Simulation summary

RuCrB4 (Pmma)
functional: SCAN
volume: 8.3 Å³ per atom

anti-B-sesquioxide-type Mg3N2 (C2/m)
functional: r2SCANh
volume: 11.4 Å³ per atom

In4MnZnO8 (F-43m)
functional: r2SCAN+U
volume: 13.0 Å³ per atom

Sr2Mg4InGa3N8 (P2/m)
functional: r2SCAN meta-GGA
volume: 13.3 Å³ per atom

CsNaY2InO2F9 (Amm2)
functional: r2SCAN+rVV10
volume: 15.2 Å³ per atom

TaZr3C4 (Pm-3m)
functional: r2SCAN meta-GGA
volume: 12.5 Å³ per atom

In3Mg3Pb3Na2KSe12 (Imma)
functional: r2SCAN meta-GGA
volume: 24.8 Å³ per atom

OF2 (Aea2)
functional: PBE0
volume: 20.5 Å³ per atom

In2GeO2N2 (Imma)
functional: r2SCAN+rVV10
volume: 12.2 Å³ per atom

Ni2In2O7 (Fd-3m)
functional: r2SCAN+U
volume: 10.0 Å³ per atom

Ca2AlTaO6 (P21/c)
functional: r2SCAN meta-GGA
volume: 11.1 Å³ per atom

WTiLiO4 (P4_122)
functional: r2SCANh
volume: 10.2 Å³ per atom

ScP (F-43m)
functional: HSE06+D3
volume: 24.9 Å³ per atom
experiment: ScP (Fm-3m): volume = 18.74 Å³/atom (diffraction)

Zn7Hg5S12 (C2)
functional: r2SCANh
volume: 21.9 Å³ per atom

AuBe4Cu9Si4B2S20 (I-4)
functional: r2SCAN meta-GGA
volume: 16.3 Å³ per atom

Al2Ti5C3 MAX phase
functional: r2SCAN meta-GGA
volume: 13.2 Å³ per atom